| Compound | Space group | System | Theory | Remark | Work function [eV] | experimental value |
|---|---|---|---|---|---|---|
| W2MoSi6 | I4/mmm | (110) surface, 4.5 Å film | optB88-vdW | - | 4.61 | - |
| LaYAl<sub>6</sub>(11-20) surface | P-6m2 | 6.4 Å slab | PBEsol | - | 3.61 | - |
| Al<sub>2</sub>Cu(110) surface | Immm | 11.3 Å slab | PBE | - | 4.01 | - |
| TaMo<sub>3</sub>Se<sub>8</sub> | Cm | nanosheet, 2L | rVV10 | - | 5.48 | - |
| RuAl<sub>2</sub>(110) surface | I4/mmm | 13.4 Å slab | r2SCAN | - | 4.45 | - |
| AuCu3-type YSn<sub>3</sub>(111) surface | Pm-3m | 8.1 Å slab | PBEsol | - | 4.08 | - |
| titanium hydride | - | film, in (101) orientation,, thickness ≈ 8 Å, O substituted for the outermost H | LDA | - | 5.34 | - |
| Ga<sub>3</sub>AsSb<sub>2</sub>(11-20) surface | P3m1 | 6.3 Å slab | PBEsol | - | 4.74 | - |
| RuNiSi<sub>4</sub>(11-20) surface | R-3m | 3.9 Å slab | PBEsol | - | 4.67 | - |
| aluminum antimonide(100) surface | I-4m2 | 10.9 Å slab | LDA | - | 4.41 | AlSb (zincblende, F-43m): work function = 4.86 eV |
| Fe2PBr | P4mm | sheet, 3 layers | LDA | doubtful | 4.25 | - |
| tetragonal iron telluride | - | nanosheet, 2L | LDA | - | 4.41 | FeTe (P4/nmm): work function = 4.43 eV (film, 10 layers, (001) face, UPS) |
| rock-salt titanium nitride(001) surface | - | 14.9 Å slab | rev-vdW-DF2 | - | 3.19 | TiN (Fm-3m): work function = 3.9 eV (device electrode) |
| ordered In<sub>0.25</sub>Al<sub>0.75</sub>(0001) surface | P6<sub>3</sub>/mmc | 7.7 Å slab | RPBE | - | 3.62 | - |
| β-Nb2N | P-31m | (10-10) surface, 4.6 Å film | PBEsol | - | 3.63 | - |
| RuIr(11-20) surface | R-3m | 5.4 Å slab | PBEsol | - | 4.89 | - |